First-principles data

crystal; symmetry; case; lab value; functional; remark; lattice parameter along the a axis [Å]; c-axis lattice parameter [Å]
C4H7I2NS2; Cc; ε_[010] = +0.8%, uniaxial; C4H7I2NS2 (Cc): a = 16.121, b = 5.95, c = 13.105 Å (293 K, X-ray diffraction, on the paper's own axes); r²SCAN; doubtful: two programs disagree under PBEsol; 16.34; 12.90